Calculated properties

Sr2Cu (space group I4/mmm) / GGA-PBEsol / cell volume per atom: 33.1 Å³ per atom
K2CdCl2Br2 (space group I4/mmm) / r2SCAN meta-GGA (remark: doubtful) / harmonic average of the effective mass of holes over crystal directions: 1.700 m_e
Si2GeS6 (space group Fdd2) / r2SCAN meta-GGA (remark: doubtful) / harmonic average of the effective mass of holes over crystal directions: 1.851 m_e
Be$_{4}$Se$_{3}$O (space group P$\bar{4}$3m, No. 215) / N12 / cell volume per atom: 13.5 Å³ per atom
CuV2O6 (space group P-1), +1% uniaxial strain along [001], other dimensions held / GGA-PBEsol (remark: without LO-TO splitting) / maximum zone-center phonon frequency (no LO-TO splitting): 944 cm^-1
Co$_{2}$N (space group Pnnm, No. 58), +1.8% shear strain between [001] and [100] / HSE06 hybrid DFT / mean density of states in a window of roughly ±0.2 eV centred on E$_{F}$: 0.413 states/eV per atom / energy difference ΔE with respect to the unstrained lattice: 1.141 meV atom⁻¹ / shearing stress: 2.340 GPa
β-GaSe (space group P6$_{3}$/mmc, No. 194), at 1 GPa / rev-vdW-DF2 / lowest q = 0 optical phonon frequency ν$_{opt}$ (minus sign if imaginary): 25.24 cm^-1 / average κ$_{L}$ at 300 K: 13.66 W/m-K / κ$_{L}$ perpendicular to c at 300 K: 19.08 W/m-K / lattice contribution to the c-axis thermal conductivity at 300 K: 2.834 W/m-K / κ$_{l}$,avg (300 K, no isotope scattering): 14.30 W/m-K [measured: GaSe (P-6m2) at ambient pressure: thermal conductivity = 2 W/(m K) (single crystal, along c, 300 K, read from curves of Guseinov & Rasulov 1966), thermal conductivity = 16.2 W/(m K) (single crystal, in the basal plane, 300 K, read from curves of Guseinov & Rasulov 1966)]
B$_{5}$N$_{2}$SbPAs (space group Cm, No. 8) / r2SCAN meta-GGA / cell volume per atom: 10.6 Å³ per atom
Ba$_{2}$HgO$_{2}$Cl$_{2}$ (space group C2/m, No. 12) / GGA-PBEsol (remark: without LO-TO splitting) / maximum zone-center phonon frequency (no LO-TO splitting): 597 cm^-1
WSeTe (space group C2/m), -1% biaxial strain in the (100) plane / vdW-DF-cx / mean density of states in a window of roughly ±0.2 eV centred on E$_{F}$: 0.268 states/eV per atom / energy difference ΔE with respect to the unstrained lattice: 2.933 meV atom⁻¹ / average of the two in-plane principal stresses (tension taken as positive): -2.005 GPa
ordered GeZr$_{0.5}$Ti$_{0.5}$O$_{4}$ (space group Cmm2, No. 35) / MACE-MPA-0+D3(BJ) (machine-learned potential) / cell volume per atom: 10.6 Å³ per atom
chalcopyrite AgAlS2 (space group I-42d) / HSE06 hybrid DFT / computed E$_{g}$^dir: 3.195 eV [measured: band gap = 3.13 eV (chalcopyrite)]
Rb$_{2}$HgSe (space group Fm$\bar{3}$m, No. 225), on the lattice of Cs2HgSe / WC / computed E$_{g}$^dir: 1.819 eV
ordered Mg$_{0.4}$Cd$_{0.2}$Zn$_{0.4}$Se (space group I$\bar{4}$m2, No. 119) / PET-OMAD-S (machine-learned potential) / modulus of rigidity (Hill average): 18.20 GPa / polycrystalline Young's modulus (Hill): 49.03 GPa / elastic stiffness constant C$_{11}$: 83.66 GPa / elastic stiffness constant C$_{12}$: 29.36 GPa / elastic stiffness constant C$_{13}$: 45.93 GPa / elastic stiffness constant C$_{33}$: 70.23 GPa
N (space group P42/mnm), at 2 GPa / HSE06+D3 / computed E$_{g}$^dir: 8.942 eV [measured: N2 (Pa-3): optical gap = 8.5 eV (film, 6 K, VUV absorption)]
CsPS$_{2}$ (space group R$\bar{3}$m, No. 166) / r2SCAN meta-GGA / cell volume per atom: 24.2 Å³ per atom